Calculated properties

SrPbTi2O6 in P4/mmm, +1.5% biaxial strain in the (001) plane by PBEsol -> lattice constant a 3.963 Å, lattice constant c 7.738 Å, density 6.650 g/cm³, mean distance to the nearest neighbour 2.118 Å, shortest distance from Pb to its first shell of neighbours 2.796 Å, longest distance from Pb to its first shell of neighbours 2.802 Å
NaCuB2Te4 in I422, at 8 GPa by PBEsol -> lattice constant a 7.168 Å, lattice constant c 5.813 Å, density 6.879 g/cm³, mean distance to the nearest neighbour 2.412 Å, shortest distance from Te to its first shell of neighbours 2.248 Å, longest distance from Te to its first shell of neighbours 2.248 Å
Ge2As2STe4 in R3m, +1% biaxial strain in the (0001) plane by rev-vdW-DF2 -> lattice constant a 4.071 Å, lattice constant c 50.72 Å, density 5.732 g/cm³, mean distance to the nearest neighbour 2.794 Å, shortest distance from As to its first shell of neighbours 2.836 Å, longest distance from As to its first shell of neighbours 3.037 Å
NiAg2Al5 in Pmm2 by PBEsol -> lattice constant a 2.988 Å, lattice constant b 3.788 Å, lattice constant c 10.75 Å, density 5.584 g/cm³, mean distance to the nearest neighbour 2.582 Å, shortest distance from Ag to its first shell of neighbours 2.487 Å
cubic Sr2CdWO6, at 2 GPa by PBE -> lattice constant a 8.284 Å, density 6.630 g/cm³, mean distance to the nearest neighbour 2.154 Å, mean distance from the Cd site to its 6 nearest neighbours 2.220 Å
K2SeBr6 in Fm-3m, at 2 GPa by LDA -> lattice constant a 9.864 Å, density 4.405 g/cm³, mean distance to the nearest neighbour 2.737 Å [experimental value: K2SeBr6 (K2PtCl6 type, Fm-3m) at ambient pressure: a = 10.36 Å]
Ni4SiGe3 in Pm by PBEsol -> lattice constant a 5.249 Å, lattice constant b 3.439 Å, lattice constant c 5.678 Å, density 7.789 g/cm³, mean distance to the nearest neighbour 2.310 Å, β of the conventional cell 90.03 °
Nb2AsP in Imm2, +2% biaxial strain in the (100) plane by PBEsol -> lattice constant a 3.299 Å, lattice constant b 3.471 Å, lattice constant c 11.68 Å, density 7.247 g/cm³, mean distance to the nearest neighbour 2.555 Å, shortest distance from As to its first shell of neighbours 2.604 Å
CuAu-ordered GaAlAs2, -0.5% biaxial strain in the (001) plane by PBE -> lattice constant a 4.042 Å, lattice constant c 5.758 Å, density 4.352 g/cm³, mean distance to the nearest neighbour 2.479 Å, shortest distance from As to its first shell of neighbours 2.476 Å, longest distance from As to its first shell of neighbours 2.486 Å
HfZrO4 in P-4m2, -0.75% biaxial strain in the (001) plane by LDA -> lattice constant a 3.518 Å, lattice constant c 5.112 Å, density 8.758 g/cm³, mean distance to the nearest neighbour 2.056 Å, shortest distance from Hf to its first shell of neighbours 2.050 Å, longest distance from Hf to its first shell of neighbours 2.299 Å
wurtzite CdTe in P63mc by PBE -> lattice constant a 4.675 Å, lattice constant c 7.665 Å, density 5.494 g/cm³, mean distance to the nearest neighbour 2.865 Å, shortest distance from Cd to another atom 2.865 Å [experimental value: a = 4.57, c = 7.47 Å (wurtzite, 298 K), density 5.9 g/cm³ (wurtzite, 300 K)]
MnFe2Ni2 in P4/mmm, -2.25% uniaxial strain along [001] by PBE (remark: doubtful) -> lattice constant a 2.545 Å, lattice constant c 17.57 Å, density 8.288 g/cm³, mean distance to the nearest neighbour 2.511 Å, shortest distance from Ni to its first shell of neighbours 2.507 Å, longest distance from Ni to its first shell of neighbours 2.545 Å
Cs4Au6S5 in P31m by PBEsol -> lattice constant a 10.24 Å, lattice constant c 5.325 Å, density 6.439 g/cm³, mean distance to the nearest neighbour 2.620 Å, shortest distance from S to its first shell of neighbours 2.298 Å, longest distance from S to its first shell of neighbours 2.305 Å [experimental value: a = 10.243 Å (single crystal, single-crystal X-ray diffraction)]
KLaTi2O6 in P4/mmm, started as Amm2 by PBEsol -> lattice constant a 3.887 Å, lattice constant c 7.804 Å, density 5.208 g/cm³, mean distance to the nearest neighbour 2.092 Å, shortest distance from Ti to another atom 1.903 Å
Rb5Cl3Br2 in Immm, +1% biaxial strain in the (001) plane by PBEsol -> lattice constant a 4.741 Å, lattice constant b 6.737 Å, lattice constant c 23.37 Å, density 3.086 g/cm³, mean distance to the nearest neighbour 3.296 Å, shortest distance from Rb to its first shell of neighbours 3.265 Å
RuCu in Pm-3m, at 12 GPa by PBE -> lattice constant a 2.909 Å, density 11.11 g/cm³, mean distance to the nearest neighbour 2.519 Å, mean distance from the Ru site to its 8 nearest neighbours 2.519 Å
tetragonal SrC2 in I4/mmm, +1.5% uniaxial strain along [110] by PBE -> lattice constant a 4.143 Å, lattice constant c 6.799 Å, density 3.178 g/cm³, mean distance to the nearest neighbour 1.764 Å, shortest distance from C to its first shell of neighbours 1.262 Å, longest distance from C to its first shell of neighbours 1.262 Å [experimental value: unstrained SrC2 (I4/mmm): a = 4.11 Å; unstrained SrC2 (tetragonal, I4/mmm): density 3.2 g/cm³]
Hf3TiN4 in Cmmm, +1% biaxial strain in the (100) plane by r2SCAN -> lattice constant a 6.251 Å, lattice constant b 9.005 Å, lattice constant c 3.190 Å, density 11.82 g/cm³, mean distance to the nearest neighbour 2.231 Å, shortest distance from Hf to its first shell of neighbours 2.233 Å
ScN in Fm-3m, at 16 GPa by PBEsol -> lattice constant a 4.369 Å, density 4.696 g/cm³, mean distance to the nearest neighbour 2.184 Å, mean distance from the N site to its 6 nearest neighbours 2.184 Å [experimental value: ScN (cubic, Fm-3m) at ambient pressure: density 4.21 g/cm³ (theoretical (fully dense) density); ScN (rocksalt, Fm-3m) at ambient pressure: a = 4.502 Å]
Ge3Br2I4 in P-3m1 by rev-vdW-DF2 -> lattice constant a 4.170 Å, lattice constant c 20.17 Å, density 4.840 g/cm³, mean distance to the nearest neighbour 2.958 Å, shortest distance from Ge to its first shell of neighbours 2.864 Å, longest distance from Ge to its first shell of neighbours 3.006 Å
GaAl4As5 in Cm, -2% uniaxial strain along [001] by r2SCAN -> lattice constant a 13.29 Å, lattice constant b 4.032 Å, lattice constant c 9.631 Å, density 4.063 g/cm³, mean distance to the nearest neighbour 2.432 Å, shortest distance from As to its first shell of neighbours 2.430 Å
YNiGe in Pnma by PBE -> lattice constant a 6.929 Å, lattice constant b 4.234 Å, lattice constant c 7.278 Å [experimental value: a = 6.9, b = 4.203, c = 7.287 Å (Guinier powder X-ray diffraction, on the paper's own axes)]
SnMoS3Se in P3m1 by rVV10 -> lattice constant a 3.582 Å, lattice constant c 11.88 Å, density 4.904 g/cm³, mean distance to the nearest neighbour 2.560 Å, shortest distance from S to its first shell of neighbours 2.503 Å, longest distance from S to its first shell of neighbours 2.582 Å
KLiAu2 in P4/mmm, at 2 GPa by PBEsol -> lattice constant a 3.119 Å, lattice constant c 7.809 Å, density 9.616 g/cm³, mean distance to the nearest neighbour 2.770 Å, mean distance from the K site to its 12 nearest neighbours 3.227 Å
TiNb3Ru4 in Cmmm, +1% uniaxial strain along [100] by PBE -> lattice constant a 6.746 Å, lattice constant b 12.10 Å, lattice constant c 3.060 Å, density 9.719 g/cm³, mean distance to the nearest neighbour 2.685 Å, shortest distance from Nb to its first shell of neighbours 2.750 Å
InGaSe2 in P3m1, -3% uniaxial strain along [11-20] by rev-vdW-DF2 -> lattice constant a 3.912 Å, lattice constant c 33.05 Å, density 5.297 g/cm³, mean distance to the nearest neighbour 2.562 Å, shortest distance from In to its first shell of neighbours 2.630 Å, longest distance from In to its first shell of neighbours 2.794 Å
WMo3Te8 in Imm2, +2.4% uniaxial strain along [010] by rev-vdW-DF2 -> lattice constant a 3.530 Å, lattice constant b 28.81 Å, lattice constant c 6.114 Å, density 7.972 g/cm³, mean distance to the nearest neighbour 2.733 Å, shortest distance from W to its first shell of neighbours 2.735 Å
PbSiP2 in R3m, at 2 GPa by PBE+D3(BJ) (remark: doubtful: the k-mesh, or the interpolation on it, may be too coarse) -> lattice constant a 3.688 Å, lattice constant c 24.56 Å, density 5.120 g/cm³, mean distance to the nearest neighbour 2.326 Å, shortest distance from Pb to its first shell of neighbours 2.615 Å, longest distance from Pb to its first shell of neighbours 2.615 Å
WMo3N4 in P-6m2, +2% uniaxial strain along [1-100] by LDA -> lattice constant a 2.864 Å, lattice constant c 11.24 Å, density 11.11 g/cm³, mean distance to the nearest neighbour 2.136 Å, shortest distance from W to its first shell of neighbours 2.117 Å, longest distance from W to its first shell of neighbours 2.133 Å
MoFeAl6 in C2/m by PBEsol -> lattice constant a 8.904 Å, lattice constant b 3.631 Å, lattice constant c 7.791 Å, density 4.604 g/cm³, mean distance to the nearest neighbour 2.641 Å, β of the conventional cell 116.1 °
InAl2As2Sb in Imm2, -3% uniaxial strain along [001] by r2SCAN -> lattice constant a 4.254 Å, lattice constant b 4.284 Å, lattice constant c 17.38 Å, density 4.617 g/cm³, mean distance to the nearest neighbour 2.537 Å, shortest distance from In to its first shell of neighbours 2.630 Å
GeSi4 in R-3m by PBEsol -> lattice constant a 3.874 Å, lattice constant c 47.38 Å, density 2.993 g/cm³, mean distance to the nearest neighbour 2.359 Å, shortest distance from Ge to its first shell of neighbours 2.381 Å, longest distance from Ge to its first shell of neighbours 2.402 Å